Computed values

Crystal, Space group, Case, Method, Result, expt.
SrPtS2, Cmcm, -, r²SCAN, atomic volume 23.9 A^3/atom, -
Nb5B3, I4/mcm, -, r²SCAN, atomic volume 13.3 A^3/atom, -
Hf3Te5, C2/m, -, r²SCAN+rVV10, atomic volume 33.9 A^3/atom, -
wurtzite copper(I) hydride, -, -, r²SCAN, theoretical VBM–CBM gap 0.74 eV, -
SrNi2O4, P21/m, "double counting: following, kelvin: 600", PBEsol+DMFT at 600 K, magnetic-ion contribution to the states at the poorer edge of that gap 0.00 %, -
Ba3Si2B6O16, P-1, -, HSE06, theoretical VBM–CBM gap 7.37 eV, -
tetragonal LiYO2, -, -, r²SCAN, density ρ 4.16 g/cc; energy above the lowest-energy combination of other phases 30 meV/atom; atomization energy per atom 5.98 eV/atom, LiYO2 (phase not stated): density 4.12 g/cm³
copper germanate, Pnma, -, r²SCAN+U, density ρ 5.75 g/cc; energy above the lowest-energy combination of other phases 122 meV/atom, CuGeO3 (Pmma): density 5.11 g/cm³
Cd4AlPTe4, P21, -, r²SCAN+rVV10, atomic volume 31.6 A^3/atom, -
Bi2MoO6, Cmce, -, r²SCAN, net magnetic moment μ 0.00 μB/atom, -
La3MnBi5, P63/mcm, -, r²SCAN, atomic volume 30.3 A^3/atom, "volume 29.46 Å³/atom (193 K, diffraction)"
K3Tl2Sn4, Immm, -, HSE06, theoretical VBM–CBM gap 0.66 eV, -
La2ScNi2PtC4, P21/c, -, r²SCAN, density ρ 7.34 g/cc; atomization energy per atom 6.21 eV/atom; Fermi-level density of states 0.308 per eV per atom, -
ordered In0.5Al0.5As, Pna21, -, r²SCAN, formation energy -0.50 eV/atom, -
VSbF8, P-1, -, r²SCAN+rVV10, atomic volume 13.7 A^3/atom, -
Fe4Ru7CuSn4, P-43m, -, r²SCAN, net magnetic moment μ 1.09 μB/atom, -
Ga2SiTe5, I-42d, -, r²SCAN+rVV10, formation energy -0.25 eV/atom, -
TiCoZnSb2, R3m, -, r²SCAN+rVV10, net magnetic moment μ 0.00 μB/atom, -
Pd3Se2, R32, -, r²SCAN, bulk elastic modulus 98 GPa, -
Tm2CuO4, I4/mmm, -, the RPA on the spins' coupling (on r²SCAN+U's orbitals), E_AFM − E_FM (RPA) -252 meV per magnetic atom; J_RPA for the M–X–M superexchange path -63.1 meV, -
Zn3WO5, P-62m, -, r²SCAN, atomic volume 12.4 A^3/atom, -
VOSe, P2/m, -, r²SCAN+rVV10, density ρ 5.13 g/cc; energy above the lowest-energy combination of other phases 88 meV/atom; atomization energy per atom 5.20 eV/atom; Fermi-level density of states 0.23 per eV per atom, -
Cs2HgSn, Cmcm, -, r²SCAN, atomic volume 46.7 A^3/atom, -
TaBF8, P-1, -, r²SCAN+rVV10, formation energy -3.29 eV/atom, -
calcium sulphate, P3121, -, r²SCAN, net magnetic moment μ 0.00 μB/atom, -
B19 WIr, Pmma, -, "a learned potential, quasi-harmonic to first order, on a structure that the potential relaxed and DFT didn't", "α_L (directional avg., 300 K, ML potential) 5.6 ppm/K; mean linear thermal expansion coefficient from 300 to 1000 K predicted by a machine-learning potential 5.8 ppm/K; Grüneisen γ (300 K, ML potential) 2.19; thermal pressure coefficient at 300 K from a machine-learning potential 5.88 MPa/K; α_a(300 K) from a machine-learned interatomic potential 7.1 ppm/K; linear thermal expansion coefficient along the b axis at 300 K from a machine-learned potential 4.0 ppm/K", -
B4C, Cm, -, r²SCAN, formation energy -0.13 eV/atom, B4C (R-3m): formation enthalpy -71 kJ/mol (298 K)
spinel MgAl2Se4, -, -, AFQMC on cohesion (against r²SCAN+rVV10), cohesive energy correction ΔE_coh from AFQMC -0.07 eV/atom, -
CaPd2SeO6, P21/c, -, r²SCAN, atomic volume 13.6 A^3/atom, -
Sr3IrO5, C2/c, -, r²SCAN, theoretical VBM–CBM gap 0.28 eV, -
copper chromium disulfide, R3m, -, r²SCAN, formation energy -0.77 eV/atom, -
CaCd2Cl6, C2/m, -, r²SCAN, formation energy -1.82 eV/atom, -